First-principles data

Ba2HFI2 (P-4m2), +1.6% uniaxial strain parallel to [110] by PET-MAD-S 1.6 (machine-learned potential) -> volume 29.2 Å³ per atom
MgCdCaSi2 (I-4m2) by PET-MAD-S 1.6 (machine-learned potential) -> volume 21.0 Å³ per atom
In2PtSc3 (P4/mmm) by HISS -> volume 20.9 Å³ per atom
Sn2STe (R-3m), at 2 GPa by r2SCAN+rVV10 -> volume 26.7 Å³ per atom
GaZnPO (Pca21) by GGA-PBEsol -> volume 15.5 Å³ per atom
LaNbO4 (I41/a), -3% uniaxial strain along [001] by GGA-PBEsol -> volume 13.6 Å³ per atom; vs experiment: unstrained LaNbO4 (C2/c): volume = 13.95 Å³/atom (diffraction)
Cd3Mg2S3Se2 (R3m), (0001)-plane biaxial strain: +3% by r²SCAN -> volume 26.6 Å³ per atom
Zn4HgTe5 (R3m), +3% uniaxial strain parallel to [1-100] by r2SCAN+D4 -> volume 29.9 Å³ per atom
M-type yttrium orthotantalate by TM -> volume 12.3 Å³ per atom; vs experiment: YTaO4 (P2/c): volume = 12.22 Å³/atom (diffraction)
3R-CuScO2 by HSE -> volume 12.9 Å³ per atom; vs experiment: volume = 12.75 Å³/atom (diffraction)
ScGe2SbSeS4 (Cm) by GGA-PBEsol -> volume 22.1 Å³ per atom
orthorhombic tungsten monoboride by PET-OMAD-S (machine-learned potential) -> volume 10.3 Å³ per atom; vs experiment: WB (I41/amd): volume = 10.27 Å³/atom (diffraction)
N4I3BrCl4 (P-1) by rVV10 -> volume 29.6 Å³ per atom
Pd4Si (Cmmm) by r2SCAN+rVV10 -> volume 15.0 Å³ per atom
gray tin (elemental tin), (001)-plane biaxial strain: +1.5% by PET-MAD-S 1.6 (machine-learned potential) -> volume 36.1 Å³ per atom; vs experiment: unstrained Sn (Fd-3m): volume = 34.19 Å³/atom (diffraction)
CdTl2F4 (I4/mmm) by LDA -> volume 18.0 Å³ per atom
Hg3Cd3S2Se4 (P3m1) by vdW-DF3-opt1 -> volume 27.4 Å³ per atom
ZnTa5 (P-62m) by HSE -> volume 17.9 Å³ per atom
silver(II) trifluoromethanesulfonate (AgC2S2O6F6) (P-1) by rVV10 -> volume 13.8 Å³ per atom; vs experiment: volume = 13.86 Å³/atom (293 K, diffraction)
TaZr3C2N2 (R-3m) by rev-vdW-DF2 -> volume 11.9 Å³ per atom
In4BiN3 (P-43m) by r2SCAN+D4 -> volume 19.9 Å³ per atom
Al2TaTi3C2 (P3m1) by r²SCAN -> volume 13.9 Å³ per atom
Co3Si (Pm-3m) by r²SCAN -> volume 10.9 Å³ per atom
cadmium monoxide (CdO) (Cmc21) by LDA -> volume 15.6 Å³ per atom; vs experiment: CdO (Fm-3m): volume = 12.94 Å³/atom (diffraction)